DFT results

CdCrTe₂ (R3m), using the CrMnTe₂ cell parameters by BLYP => near-Fermi-level density of states (DOS, window half-width ≈ 0.2 eV) 0.525 states/eV per atom, mean Fermi speed 3.317 10⁵ m/s, spin polarisation of the electronic states near the Fermi level 100 %, largest single-site spin moment (m_max) 4.082 μ_B
Hf₄CN₃ (R3̄m) by DFT-PBEsol => unit-cell edge length a 3.198 angstrom, lattice parameter c 31.32 angstrom, crystal density 13.79 g/cm3, average nearest-neighbor distance 2.250 angstrom
AuCu3-type YSn3 (Pm-3m), -3.6% uniaxial strain along [111], other dimensions held by DFT-PBEsol => mean Fermi speed 7.179 10⁵ m/s, strain energy 11.90 meV atom⁻¹, uniaxial stress (+ tensile, − compressive) -4.439 GPa
VTiSi (F-43m) by DFT (LDA) (remark: doubtful: it includes the strain energy of another functional's geometry) => formation energy 0.52 eV/atom
zinc-blende AlP (F4̄3m) by DFT-PBEsol => average electronic part of the relative permittivity 8.334, n_avg (long-wavelength limit, mean over directions) 2.887, ne − no 0.000 [measured: electronic permittivity 7.54, refractive index 3 (zincblende, 298 K)]
ordered MnSe₀.₅Te₀.₅ (P6̄m2), -0.5% isotropic strain within the (112̄0) plane by DFT (LDA) => mean Fermi speed 3.302 10⁵ m/s, largest single-site spin moment (m_max) 4.131 μ_B, strain energy 0.411 meV atom⁻¹, mean biaxial stress (tension positive) -0.592 GPa
Ti2WNiSi4 (Pm), +2.4% biaxial strain in the (001) plane, other dimensions held by DFT-PBEsol (remark: doubtful) => strain energy 19.28 meV atom⁻¹
SnHfO₄ (Cmmm) by DFT (LDA) => min. optical phonon freq. at Γ (imag. as negative) 117.7 cm-1, average electronic part of the relative permittivity 4.482, n_avg (long-wavelength limit, mean over directions) 2.117
LuF₃ (P3̄m1), +2.4% biaxial strain parallel to (0001), zero out-of-plane strain by DFT-PBE => min. optical phonon freq. at Γ (imag. as negative) 112.7 cm-1, average electronic part of the relative permittivity 2.336, n_avg (long-wavelength limit, mean over directions) 1.528, ne − no -0.013 [measured: unstrained LuF3 (Pnma): electronic permittivity 2.453 (along c, 295 K, polarized infrared reflectance), refractive index 1.525 (at 589 nm)]
Mg5S3Se2 (R3m) by r2SCAN+rVV10 => directional harmonic mean hole mass ⟨1/mh*⟩⁻¹ 0.763 m_0
Ga₂Co₆Mn₃Sb (P3̄m1) by DFT-PBEsol => near-Fermi-level density of states (DOS, window half-width ≈ 0.4 eV) 0.522 states/eV per atom, largest single-site spin moment (m_max) 3.053 μ_B
ordered PbHf₀.₅Ti₀.₅O₃ (R3m) by PET-OMat-S (machine-learned potential) => volume per atom 13.6 Å^3/atom
NbFeLiO₄ (Imma), ferromagnetic by DFT-PBE => calculated band gap 0.00 eV
SnSrTi2O6 (Amm2) by DFT-r2SCAN (remark: doubtful) => directional harmonic mean hole mass ⟨1/mh*⟩⁻¹ 1.573 m_0
ordered In₀.₅Ga₀.₅Bi (P4/mmm) by LAK => near-Fermi-level density of states (DOS, window half-width ≈ 0.2 eV) 0.485 states/eV per atom, mean Fermi speed 10.15 10⁵ m/s
HgCd₂SeTe₂ (P3m1) by revPBE+D3(BJ) => formation energy -0.20 eV/atom